PBE gives triclinic HfZr₃O₈ (space group P1) (-1.5% axial strain in the [001] direction) a lattice constant a of 5.180 Å, a lattice constant b of 5.261 Å, a lattice constant c of 5.285 Å, a density of 6.781 g/cm³, a mean distance to the nearest neighbour of 2.097 Å and a shortest distance from Hf to its first shell of neighbours of 2.056 Å.
r2SCAN gives Ge3Si5 (space group Cmm2) (-1.6% uniaxial strain along [010]) a lattice constant a of 7.807 Å, a lattice constant b of 7.682 Å, a lattice constant c of 5.547 Å, a density of 3.577 g/cm³, a mean distance to the nearest neighbour of 2.366 Å and a shortest distance from Si to its first shell of neighbours of 2.350 Å.
r2SCAN predicts that InGaTeSe (space group Ima2) has a lattice constant a of 6.520 Å, a lattice constant b of 8.401 Å, a lattice constant c of 8.360 Å, a density of 5.673 g/cm³ and a mean distance to the nearest neighbour of 2.694 Å.
PBE+U gives orthorhombic Cd₂MnO₃ (space group Immm) a lattice constant a of 3.299 Å, a lattice constant b of 4.722 Å and a lattice constant c of 9.969 Å.
PBEsol predicts that monoclinic RbLiF₂ (space group C2/c) has a lattice constant a of 5.787 Å, a lattice constant b of 11.11 Å, a lattice constant c of 7.782 Å, a density of 3.484 g/cm³, a mean distance to the nearest neighbour of 2.073 Å and a β of the conventional cell of 96.37 °. When it is measured, a = 5.83, b = 11.16, c = 7.86 Å (diffraction, on the paper's own axes).
PBE gives rhombohedral NiCu₃ (space group R3̄m) a lattice constant a of 2.534 Å, a lattice constant c of 24.97 Å, a density of 8.944 g/cm³ and a mean distance to the nearest neighbour of 2.523 Å.
r2SCAN predicts that In2AlAs2Sb (space group Imm2) has a lattice constant a of 4.312 Å, a lattice constant b of 4.343 Å, a lattice constant c of 18.36 Å, a density of 5.101 g/cm³ and a mean distance to the nearest neighbour of 2.606 Å.
PBE predicts that RbKLa2Te4 (space group C2/m) (+1% uniaxial strain along [001]) has a lattice constant a of 16.96 Å, a lattice constant b of 4.727 Å, a lattice constant c of 8.287 Å, a density of 4.628 g/cm³, a mean distance to the nearest neighbour of 3.353 Å and a shortest distance from K to its first shell of neighbours of 3.634 Å.
PBE gives BaPbTi2O6 (space group P4/mmm) (-1% biaxial strain in the (110) plane) a lattice constant a of 3.993 Å, a lattice constant c of 7.906 Å, a density of 7.066 g/cm³, a mean distance to the nearest neighbour of 2.142 Å, a shortest distance from Ti to its first shell of neighbours of 1.948 Å and a longest distance from Ti to its first shell of neighbours of 2.005 Å.
PBE gives tetragonal KGdCr₂O₆ (space group P4/mmm) (under biaxial strain of -1.5% in the (001) plane) a lattice constant a of 3.808 Å, a lattice constant c of 7.548 Å, a density of 6.014 g/cm³, a mean distance to the nearest neighbour of 2.037 Å, a shortest distance from Cr to its first shell of neighbours of 1.839 Å and a longest distance from Cr to its first shell of neighbours of 1.935 Å.
PBEsol predicts that Pb2HfTiO6 (space group Pmm2) (+0.8% biaxial strain in the (001) plane) has a lattice constant a of 4.051 Å, a lattice constant b of 8.000 Å, a lattice constant c of 4.157 Å, a density of 9.082 g/cm³, a mean distance to the nearest neighbour of 2.044 Å and a shortest distance from Hf to its first shell of neighbours of 1.984 Å.
PBE predicts that tetragonal K2SnCl6 (space group P4/mnc) has a lattice constant a of 7.182 Å, a lattice constant c of 10.52 Å, a density of 2.506 g/cm³ and a mean distance to the nearest neighbour of 2.662 Å. In the lab, it shows a = 7.058, c = 9.978 Å (diffraction). In the lab, K2SnCl6 (cubic, Fm-3m) shows a density of 2.71 g/cm³.
PBEsol gives tetragonal Pb₂ZrTiO₆ (space group P4mm) (under biaxial strain of -1.2% in the (110) plane) a lattice constant a of 3.986 Å, a lattice constant c of 8.326 Å, a density of 8.156 g/cm³, a mean distance to the nearest neighbour of 2.066 Å, a shortest distance from Zr to its first shell of neighbours of 1.976 Å and a longest distance from Zr to its first shell of neighbours of 2.043 Å.
r2SCAN gives Sn2Ge3Si3 (space group Pm) (-2.4% biaxial strain in the (001) plane) a lattice constant a of 6.944 Å, a lattice constant b of 4.007 Å, a lattice constant c of 7.182 Å, a density of 4.736 g/cm³, a mean distance to the nearest neighbour of 2.427 Å and a shortest distance from Sn to its first shell of neighbours of 2.509 Å.
rev-vdW-DF2 predicts that trigonal SnTiTe₄ (space group P3̄m1) (under 6 GPa) has a lattice constant a of 3.805 Å, a lattice constant c of 12.43 Å, a density of 7.216 g/cm³, a mean distance to the nearest neighbour of 2.824 Å, a shortest distance from Te to its first shell of neighbours of 2.746 Å and a longest distance from Te to its first shell of neighbours of 2.902 Å.
PBE gives orthorhombic Mn₅Ge₂Si (space group Pbam) a lattice constant a of 5.151 Å, a lattice constant b of 10.15 Å and a lattice constant c of 3.797 Å.
PBEsol gives tetragonal YNbO₄ (space group P4̄m2) (under 4 GPa) a lattice constant a of 3.536 Å, a lattice constant c of 5.291 Å, a density of 6.172 g/cm³, a mean distance to the nearest neighbour of 2.085 Å, a shortest distance from O to its first shell of neighbours of 2.012 Å and a longest distance from O to its first shell of neighbours of 2.540 Å. In experiments on YNbO4 (C2/c) at ambient pressure, the density is 5.52 g/cm³.
r2SCAN gives spinel CuRh₂Se₄ a lattice constant a of 10.31 Å, a density of 7.099 g/cm³, a mean distance to the nearest neighbour of 2.420 Å, a shortest distance from Rh to its first shell of neighbours of 2.487 Å and a longest distance from Rh to its first shell of neighbours of 2.487 Å. In the lab, it shows a = 10.264 Å (cubic spinel, 300 K, powder XRD).
PBE+D3(BJ) predicts that 1T-PtSe₂ (space group P3̄m1) (under 1 GPa) has a lattice constant a of 3.765 Å, a lattice constant c of 4.750 Å, a density of 10.05 g/cm³, a mean distance to the nearest neighbour of 2.522 Å, a shortest distance from Pt to its first shell of neighbours of 2.522 Å and a longest distance from Pt to its first shell of neighbours of 2.522 Å. Experimentally, PtSe2 (CdI2 type (C6), P-3m1) at ambient pressure has a = 3.72, c = 5.06 Å. Experimentally, PtSe2 (P-3m1) at ambient pressure has a density of 9.53 g/cm³.
PBE gives trigonal HfTi₂TaN₄ (space group P3m1) a lattice constant a of 3.010 Å, a lattice constant c of 21.29 Å, a density of 10.16 g/cm³, a mean distance to the nearest neighbour of 2.175 Å, a shortest distance from Hf to its first shell of neighbours of 2.204 Å and a longest distance from Hf to its first shell of neighbours of 2.264 Å.
PBEsol predicts that Li2MnO2F (space group Cc) (-1% biaxial strain in the (001) plane) has a lattice constant a of 5.012 Å, a lattice constant b of 8.654 Å, a lattice constant c of 5.065 Å, a density of 3.858 g/cm³, a mean distance to the nearest neighbour of 1.932 Å and a shortest distance from O to its first shell of neighbours of 1.888 Å.
PBE+U predicts that tetragonal EuCo₂C₂ (space group I4/mcm) has a lattice constant a of 6.138 Å and a lattice constant c of 8.281 Å.
PBE+U predicts that tetragonal Cd₂FeGe₂O₇ (space group P4̄2₁m) has a lattice constant a of 8.150 Å and a lattice constant c of 5.136 Å.
PBE gives zircon-type YAsO₄ a lattice constant a of 7.150 Å, a lattice constant c of 6.360 Å, a density of 4.654 g/cm³, a mean distance to the nearest neighbour of 1.820 Å, a shortest distance from Y to its first shell of neighbours of 2.324 Å and a longest distance from Y to its first shell of neighbours of 2.427 Å. Experimentally, it has a = 7.039, c = 6.272 Å (chernovite, single crystal) and a density of 4.866 g/cm³ (chernovite, single crystal, calculated from X-ray cell).
r2SCAN predicts that monoclinic SnSi₃CGe₃ (space group Pm) (under biaxial strain of +3% in the (001) plane) has a lattice constant a of 6.823 Å, a lattice constant b of 3.893 Å, a lattice constant c of 6.669 Å, a density of 4.321 g/cm³, a mean distance to the nearest neighbour of 2.232 Å and a shortest distance from Sn to its first shell of neighbours of 2.263 Å.
PBE predicts that orthorhombic Ga₄AsSb₃ (space group Amm2) has a lattice constant a of 4.318 Å, a lattice constant b of 8.636 Å, a lattice constant c of 12.19 Å, a density of 5.253 g/cm³, a mean distance to the nearest neighbour of 2.596 Å and a shortest distance from As to its first shell of neighbours of 2.538 Å.
r2SCAN predicts that orthorhombic SnGeSi₂O₈ (space group Immm) (-2% axial strain in the [100] direction) has a lattice constant a of 5.622 Å, a lattice constant b of 6.187 Å, a lattice constant c of 6.325 Å, a density of 5.669 g/cm³, a mean distance to the nearest neighbour of 1.818 Å and a shortest distance from Ge to its first shell of neighbours of 1.851 Å.
r2SCAN gives monoclinic ZrSnGe₄Si₂O₁₆ (space group Cm) (-1.6% axial strain in the [001] direction) a lattice constant a of 8.946 Å, a lattice constant b of 5.854 Å, a lattice constant c of 9.832 Å, a density of 5.833 g/cm³, a mean distance to the nearest neighbour of 1.857 Å and a shortest distance from Zr to its first shell of neighbours of 2.011 Å.
PBE predicts that monoclinic Ti₃NiSi₄ (space group Pm) (+0.75% axial strain in the [001] direction) has a lattice constant a of 4.960 Å, a lattice constant b of 3.811 Å, a lattice constant c of 6.155 Å, a density of 4.580 g/cm³, a mean distance to the nearest neighbour of 2.436 Å and a shortest distance from Ti to its first shell of neighbours of 2.494 Å.
PBEsol gives tetragonal Fe₁₂Pt₃Pd (space group I4/mmm) (+1% axial strain in the [001] direction) a lattice constant a of 5.157 Å, a lattice constant c of 14.88 Å, a density of 11.43 g/cm³, a mean distance to the nearest neighbour of 2.578 Å, a shortest distance from Fe to its first shell of neighbours of 2.578 Å and a longest distance from Fe to its first shell of neighbours of 2.612 Å.
PBEsol predicts that tetragonal La₅Si₃ (space group I4/mcm) has a lattice constant a of 7.923 Å, a lattice constant c of 13.56 Å, a density of 6.077 g/cm³ and a mean distance to the nearest neighbour of 2.971 Å. As measured, it has a = 7.95 Å and a density of 5.828 g/cm³ (X-ray).
LDA predicts that rhombohedral InGaPAs (space group R3m) (under biaxial strain of +0.75% in the (0001) plane) has a lattice constant a of 4.065 Å, a lattice constant c of 19.88 Å, a density of 5.085 g/cm³, a mean distance to the nearest neighbour of 2.453 Å, a shortest distance from P to its first shell of neighbours of 2.444 Å and a longest distance from P to its first shell of neighbours of 2.526 Å.